| formula | symmetry | system | functional | remark | estimated energy of Ce³⁺'s lowest 4f-5d absorption [eV] |
|---|---|---|---|---|---|
| Sr3La4O9 | Cc | - | PBEsol ΔSCF, scaled to measurement | - | 2.70 |
| GdK$_3$I$_6$ | C2 | - | r²SCAN+U ΔSCF, scaled to measurement | - | 3.22 |
| GdB$_3$O$_6$ | C2/c | - | PBEsol ΔSCF, scaled to measurement | - | 4.62 |
| Al$_2$Sr$_3$P$_4$ | C2/c | - | r²SCAN+U ΔSCF, scaled to measurement | - | 2.02 |
| Ga$_2$BaI$_6$ | R3 | - | PBEsol ΔSCF, scaled to measurement | - | 3.27 |
| tetragonal WBaO$_4$ | - | - | r²SCAN+U ΔSCF, scaled to measurement | - | 3.92 |
| GdNaI$_4$ | P2/c | - | r²SCAN+U ΔSCF, scaled to measurement | - | 3.17 |
| SrSiF$_6$ | R$\bar{3}$ | - | r²SCAN+U ΔSCF, scaled to measurement | - | 4.65 |
| K3GdBr3Cl3 | P21 | - | r²SCAN+U ΔSCF, scaled to measurement | - | 3.56 |
| PbCa$_3$Se$_4$ | Pmmm | - | PBEsol ΔSCF, scaled to measurement | - | 2.88 |
| langbeinite-type Zr$_2$Ba$_2$Si$_3$O$_{12}$ | - | - | r²SCAN+U ΔSCF, scaled to measurement | in a strongly distorted host | 4.13 |
| LaCs$_3$I$_6$ | P4$_2$/m | - | PBEsol ΔSCF, scaled to measurement | - | 3.34 |
| Ca$_2$SiB$_2$O$_7$ | P$\bar{4}$2$_1$m | - | r²SCAN+U ΔSCF, scaled to measurement | - | 3.50 |
| BaO$_3$ | Aea2 | - | PBEsol ΔSCF, scaled to measurement | - | 3.33 |
| LuLi$_3$Cl$_6$ | C2 | - | r²SCAN+U ΔSCF, scaled to measurement | - | 3.60 |
| beta-Sr$_2$SiO$_4$ | - | site: Sr1 | r²SCAN+U ΔSCF, scaled to measurement | - | 3.61 |
| Lu$_2$Si$_2$O$_7$ | C2/m | - | r²SCAN+U ΔSCF, scaled to measurement | - | 3.52 |
| Ba5(PO4)3Cl | P63/m | - | PBEsol ΔSCF, scaled to measurement | - | 3.78 |
| Ca4NF5 | Immm | - | PBEsol ΔSCF, scaled to measurement | - | 2.67 |
| Ga$_4$Ba$_5$Se$_{10}$ | Fmm2 | - | r²SCAN+U ΔSCF, scaled to measurement | - | 2.60 |
| KGdCO$_3$F$_2$ | Fddd | - | PBEsol ΔSCF, scaled to measurement | - | 3.83 |